Simulation summary

compound  symmetry  case  theory  remark  result  expt.
Mg$_2$TiCd  P4/mmm  -  DFT-r2SCAN  not the ground state  c-axis Drude plasma frequency 4.366 eV; orientationally averaged ρλ figure of merit 15.03 10⁻¹⁶ Ω m²; ab-plane ρ × λ 13.70 10⁻¹⁶ Ω m²; (ρλ)_c 18.64 10⁻¹⁶ Ω m²  -
LiGaSTe  I212121  -  DFT-HSE06  -  computed VBM–CBM gap 3.01 eV  -
Cs2AgBiBr6  Fm-3m  at 2 GPa  DFT-HSE06  -  cell volume per atom 34.5 A^3/atom  -
Sc$_4$CS$_3$  I4/mmm  -  DFT-r2SCAN  -  cell volume per atom 16.6 A^3/atom  -
ordered Sc$_{0.5}$Ga$_{0.5}$N  R$\bar{3}$m  -  PET-OMat-S+D3(BJ) (machine-learned potential)  -  cell volume per atom 10.4 A^3/atom  -
TiSe  P63/mmc  -  optB86b-vdW  -  computed VBM–CBM gap 0.00 eV  -
La2Al3Si  Pmm2  -  DFT-r2SCAN  -  formation enthalpy -0.64 eV atom⁻¹  -
Hf2MoSi6  C222  -  rSCAN  -  electronic density of states near the Fermi level (within about 0.2 eV) 0.226 states/eV per atom  -
Sr$_2$PdCu  R3m  -  DFT-HSE06  -  formation enthalpy -0.40 eV atom⁻¹  -
CdZn$_5$O$_6$  P31m  -  DFT-r2SCAN  without LO-TO splitting  highest optical phonon frequency at Γ 564 cm^-1  -
LiHfIrGe  F$\bar{4}$3m  sheared by +3% between the [001] and [110] axes  DFT-PBEsol  -  static dielectric constant κ 27.0  -
Mn$_3$Ge  Fm$\bar{3}$m  -  DFT-r2SCAN  -  magnetic moment per atom 2.58 μB/atom  Mn3Ge (D0_22, I4/mmm): saturation moment per atom 0.23 μB (298 K, composition Mn3.4Ge)
4H-Ge  P63/mmc  -  r2SCAN+D3(BJ)  -  cell volume per atom 22.6 A^3/atom  Ge (Fd-3m): volume 22.63 Å³/atom (298 K, diffraction)
ordered Cd$_{0.2}$Mg$_{0.8}$O  I$\bar{4}$m2  sheared by +4.5% between the [001] and [100] axes  DFT-r2SCAN  -  computed minimum direct energy gap 2.353 eV  -
ullmannite-type IrBiS  -  -  DFT-r2SCAN  -  highest Γ-point phonon frequency of the simulation cell 329.3 cm^-1  -
Ba$_2$Al$_2$Se$_5$  P$\bar{3}$m1  -  r2SCAN+D3(BJ)  -  effective mass of electrons 0.52 m_0  -